Crystal	Symmetry	System	Theory	Remark	Result	experiment
CoNi	P63/mmc, No. 194	constrained to the CoCu lattice	BLYP	-	density of states within about 0.2 eV of the Fermi level 1.189 states/eV per atom; mean Fermi velocity 3.023 10⁵ m/s; spin polarisation near the Fermi level -73.90 %; largest spin moment on one atom 1.728 μB	unstrained CoNi (alloy, Fm-3m): ordered moment 1.8 μB (for Co, neutron diffuse scattering)
Hf3Mo2CrN6	P3m1, No. 156	ε_[11-20] = +1%, uniaxial	SevenNet-l3i5 (machine-learned potential)	not the ground state	volume 10.9 Å³ per atom	-
LiLaSb2O7	I-4m2, No. 119	-	SCAN	-	mean electron effective mass 0.31 electron masses	-
TaWSe4	-	sheet, +4.8% uniaxial strain along the shortest lattice vector	DFT (PBEsol)	-	calculated band gap 0.00 eV	-
Ca2VRuO6	P21/c, No. 14	-	PBE+U	-	largest spin moment on one atom 1.360 μB	-
ordered WSe0.75Te1.25	Pm, No. 6	-	PBE+D3(BJ)	-	volume 23.0 Å³ per atom	-
CuGaSSe	Cc, No. 9	(100) biaxial strain, ε = -2.4%	DFT (PBE)	-	volume 20.4 Å³ per atom	-
Ge3C	P3m1, No. 156	-	PET-OMAD-S (machine-learned potential)	-	lowest optical phonon at the zone centre (negative if imaginary) 32.18 cm⁻¹	-